C6H7ClN2O3 (P21/c): theory against experiment

Volume: calculated: r²SCAN+rVV10 9.87 Å³/atom | measured: 10.57 Å³/atom (150 K, diffraction)